Simulation summary

compound & symmetry & measured & functional & remark & result \\
\hline
K3Au3As2 & R-3m & - & r2SCAN+rVV10 & - & theoretical smallest direct band-gap energy E$_{g}$,dir 1.07 eV \\
TiNF & I4$_{1}$md, #109 & - & HSE06 hybrid DFT & - & theoretical smallest direct band-gap energy E$_{g}$,dir 3.33 eV \\
perovskite NaSbO$_{3}$ & Pnma, #62 & NaSbO3 (ilmenite, R-3): band gap = 3.6 eV & r2SCAN meta-GGA & - & theoretical smallest direct band-gap energy E$_{g}$,dir 2.12 eV \\
RbAsO$_{2}$ & Pbcm, #57 & - & HSE06 hybrid DFT & - & theoretical smallest direct band-gap energy E$_{g}$,dir 5.18 eV \\
Th$_{2}$O$_{3}$Te & P4/nmm, #129 & - & HSE06 hybrid DFT & - & theoretical smallest direct band-gap energy E$_{g}$,dir 1.80 eV \\
LuBi$_{3}$O$_{6}$ & R3, #146 & - & HSE06 hybrid DFT & - & theoretical smallest direct band-gap energy E$_{g}$,dir 3.39 eV \\
Tc$_{2}$O$_{7}$ & Pbca, #61 & - & HSE06 hybrid DFT & - & theoretical smallest direct band-gap energy E$_{g}$,dir 3.99 eV \\
NaZrCl$_{4}$ & P-1, #2 & - & HSE06+D3 & - & theoretical smallest direct band-gap energy E$_{g}$,dir 1.49 eV; D$_{calc}$ 2.96 g cm⁻³; energy above the lowest-energy combination of other phases 47 meV atom⁻¹ \\
TlPaO4 & P4/nbm & - & HSE06 hybrid DFT & - & theoretical smallest direct band-gap energy E$_{g}$,dir 3.34 eV \\
SiO2 & Cmc21 & SiO2 (P42/mnm): optical gap = 8.75 eV (single crystal, 290 K, optical absorption threshold) & r2SCAN+rVV10 & - & theoretical smallest direct band-gap energy E$_{g}$,dir 6.51 eV \\
MgZrF$_{6}$ & Fm-3m, #225 & - & HSE06 hybrid DFT & - & theoretical smallest direct band-gap energy E$_{g}$,dir 9.15 eV \\
(NO$_{2}$F)(ClF$_{5}$) & Cm, #8 & - & HSE06 hybrid DFT & - & theoretical smallest direct band-gap energy E$_{g}$,dir 5.35 eV \\
BaCaMg$_{4}$Bi$_{4}$ & P2/m, #10 & - & HSE06 hybrid DFT & - & theoretical smallest direct band-gap energy E$_{g}$,dir 0.95 eV \\
Cs2PbO3 & Cmcm & - & HSE06 hybrid DFT & - & theoretical smallest direct band-gap energy E$_{g}$,dir 2.93 eV; D$_{calc}$ 6.36 g cm⁻³; energy above the lowest-energy combination of other phases -39 meV atom⁻¹ \\
CrSBr & F-43m, #216 & CrSBr (Pmmn): optical gap = 1.37 eV (20 K, exciton resonance from polarised reflectance) & HSE06 hybrid DFT & - & theoretical smallest direct band-gap energy E$_{g}$,dir 2.44 eV \\
BaY2Si3O10 & P21/m & - & HSE06 hybrid DFT & - & theoretical smallest direct band-gap energy E$_{g}$,dir 6.69 eV \\
KCuZrTe$_{3}$ & Cmcm, #63 & - & HSE06 hybrid DFT & - & theoretical smallest direct band-gap energy E$_{g}$,dir 0.23 eV \\
SiBr$_{2}$Cl$_{4}$ & C2, #5 & - & HSE06 hybrid DFT & - & theoretical smallest direct band-gap energy E$_{g}$,dir 2.02 eV \\
RbCuZrTe3 & Cmc21 & - & HSE06 hybrid DFT & - & theoretical smallest direct band-gap energy E$_{g}$,dir 0.71 eV; D$_{calc}$ 5.45 g cm⁻³; energy above the lowest-energy combination of other phases -39 meV atom⁻¹ \\
BaPr$_{2}$S$_{4}$ & P2/m, #10 & - & r2SCAN meta-GGA & 4f levels left out & theoretical smallest direct band-gap energy E$_{g}$,dir 1.85 eV \\
HgSb$_{2}$O$_{6}$ & P-31m, #162 & - & HSE06 hybrid DFT & - & theoretical smallest direct band-gap energy E$_{g}$,dir 2.99 eV; D$_{calc}$ 7.50 g cm⁻³ \\
Sr$_{4}$N$_{2}$HBr & R-3m, #166 & - & HSE06 hybrid DFT & - & theoretical smallest direct band-gap energy E$_{g}$,dir 2.94 eV; D$_{calc}$ 4.31 g cm⁻³; energy above the lowest-energy combination of other phases 4 meV atom⁻¹ \\
BaPbSi$_{2}$O$_{6}$ & Fm-3m, #225 & - & HSE06 hybrid DFT & - & theoretical smallest direct band-gap energy E$_{g}$,dir 3.79 eV; D$_{calc}$ 7.90 g cm⁻³; energy above the lowest-energy combination of other phases 512 meV atom⁻¹ \\
Rb$_{2}$NaP & Cmcm, #63 & - & HSE06 hybrid DFT & - & theoretical smallest direct band-gap energy E$_{g}$,dir 0.83 eV; D$_{calc}$ 2.58 g cm⁻³; energy above the lowest-energy combination of other phases 42 meV atom⁻¹ \\
Cs$_{2}$NiI$_{6}$ & I4/mmm, #139 & - & HSE06 hybrid DFT & - & theoretical smallest direct band-gap energy E$_{g}$,dir 1.24 eV \\
MgCdGeSe$_{4}$ & I-4, #82 & - & r2SCAN meta-GGA & - & theoretical smallest direct band-gap energy E$_{g}$,dir 1.77 eV \\
SrMgH4 & Cmc21 & - & HSE06 hybrid DFT & - & theoretical smallest direct band-gap energy E$_{g}$,dir 4.26 eV \\
In$_{2}$S$_{3}$ & Pbcn, #60 & In2S3 (β, tetragonal, spinel type, I41/amd): smallest direct gap = 2.03 eV & r2SCAN+rVV10 & - & theoretical smallest direct band-gap energy E$_{g}$,dir 1.11 eV \\
CaDyReH6 & F-43m & - & HSE06 hybrid DFT & 4f levels left out & theoretical smallest direct band-gap energy E$_{g}$,dir 3.09 eV \\
Pr$_{2}$CoScO$_{6}$ & P2$_{1}$/c, #14 & - & HSE06 hybrid DFT & 4f levels left out & theoretical smallest direct band-gap energy E$_{g}$,dir 4.41 eV \\
CsNbO$_{3}$ & Amm2, #38 & - & HSE06 hybrid DFT & - & theoretical smallest direct band-gap energy E$_{g}$,dir 5.65 eV \\
KBrF$_{2}$ & R-3m, #166 & - & HSE06 hybrid DFT & - & theoretical smallest direct band-gap energy E$_{g}$,dir 4.45 eV; D$_{calc}$ 2.64 g cm⁻³; energy above the lowest-energy combination of other phases -48 meV atom⁻¹ \\